| crystal | symmetry | case | measured | theory | remark | result |
|---|---|---|---|---|---|---|
| Ca2 O6 Ru1 Sc1 | Fm$\bar{3}$m, No. 225 | - | - | HSEsol | not the ground state | volume 12 Å3/atom |
| KBiS$_2$ (potassium bismuth disulfide) | P$\bar{3}$m1, No. 164 | - | - | hybrid DFT (HSE06) | - | formation enthalpy -0.8 eV atom⁻¹ |
| MgAt2 | P42/nmc | - | - | RS-DDH | - | calculated lowest direct bandgap 3.893 eV |
| Bi1 Cu2 In1 | Pm, No. 6 | at a pressure of 8 GPa | - | DFT (r2SCAN) | without LO-TO splitting | highest optical phonon frequency at Γ 215 cm⁻¹ |
| RuCuSn | P4/nmm | - | - | vdW-DF-cx | - | D(E) averaged from about 0.2 eV below to about 0.2 eV above E$_F$ 0.831 states/eV per atom |
| Hf1 P1 Se1 | Immm, No. 71 | - | - | DFT (PBEsol) | - | formation enthalpy -1.2 eV atom⁻¹ |
| Ge1 Na2 S3 Te1 Zn1 | Cm, No. 8 | - | - | DFT (PBEsol) | without LO-TO splitting | highest optical phonon frequency at Γ 374 cm⁻¹ |
| Cu1 La1 S3 Sn1 | P2$_1$/m, No. 11 | - | - | DFT (PBEsol) | - | frequency of the lowest Γ-point optical mode (negative values denote imaginary frequencies) 44.09 cm⁻¹; one-third of the trace of the high-frequency dielectric tensor 9.450; mean long-wavelength refractive index 3.074 |
| C1 N1 Nb2 Ta2 | P3m1, No. 156 | - | - | DFT (LDA) | - | D(E) averaged from about 0.2 eV below to about 0.2 eV above E$_F$ 0.392 states/eV per atom |
| Sb$_2$O$_3$ (diantimony trioxide) | P2$_1$/c, No. 14 | - | Sb2O3 (Fd-3m): volume = 17.17 Å³/atom (diffraction) | HSE06+D3(BJ) | - | volume 16 Å3/atom |
| Cu2NiPbO4 | P2/m | - | - | hybrid DFT (HSE06) | not the ground state | calculated energy band gap 1.0 eV |
| Au3 In1 Sc4 | R$\bar{3}$m, No. 166 | +1% biaxial strain parallel to (10$\bar{1}$0) | - | DFT (r2SCAN) | without LO-TO splitting | highest optical phonon frequency at Γ 221 cm⁻¹ |